{"formula": "Pd (palladium)", "case": "+1.6% [111] uniaxial strain, lateral dimensions fixed", "xc": "MACE-MPA-0 (machine-learned potential)", "elastic strain energy [meV/atom]": 2.809, "σ (uniaxial, tension positive) [GPa]": 3.535}
{"formula": "chalcopyrite copper indium diselenide", "sg": "I4̄2d, tetragonal", "xc": "mBJ", "calculated bandgap energy [eV]": 0.4, "measured": "band gap = 1.01 eV"}
{"formula": "BaGeNi", "sg": "P4/nmm, tetragonal", "case": "at the lattice parameters of CaNiGe", "xc": "LDA", "calculated bandgap energy [eV]": 0.0}
{"formula": "RbBiSe2", "sg": "R-3m", "xc": "LDA (VWN)", "remark": "doubtful", "hole eff. mass (directional harmonic avg.) [m_e]": 0.761}
{"formula": "CdCl₆RhTl", "sg": "P312, trigonal", "case": "-1% biaxial strain parallel to (101̄0)", "xc": "optB88-vdW", "volume per atom [Å³/atom]": 28}
{"formula": "ZnTe (zinc telluride)", "xc": "PBEsol+D3(BJ)", "volume per atom [Å³/atom]": 27, "measured": "volume = 28.22 Å³/atom (diffraction)"}
{"formula": "Ca₂N₂Ni", "sg": "C2/m, monoclinic", "xc": "r²SCAN", "crystal density [g/cc]": 3.686, "average nearest-neighbor distance [angstrom]": 2.043, "lattice parameter a [angstrom]": 10.71, "lattice parameter b [angstrom]": 4.915, "c lattice constant [angstrom]": 6.794, "conventional unit cell angle β [degrees]": 122.8}
{"formula": "Ti4Pt4Ge3Si", "sg": "Amm2", "xc": "PBEsol", "bulk modulus [GPa]": 170}
{"formula": "AsCa₂NaO", "sg": "P4/mmm, tetragonal", "xc": "SOGGA", "bulk modulus [GPa]": 63}
{"formula": "Ge₅Si₃", "sg": "Pm, monoclinic", "case": "+2.4% biaxial strain parallel to (001)", "xc": "PBEsol", "remark": "without LO-TO splitting", "highest-frequency Γ mode without LO–TO splitting [cm-1]": 385}
{"formula": "C₂O₆SrZn", "sg": "R3̄, rhombohedral", "xc": "vdW-DF", "remark": "doubtful: it includes the strain energy of another functional's geometry", "heat of formation [eV atom⁻¹]": -2.0}
{"formula": "CuHf₂Mo", "sg": "Fm3̄m, cubic", "xc": "PBEsol", "heat of formation [eV atom⁻¹]": -0.1}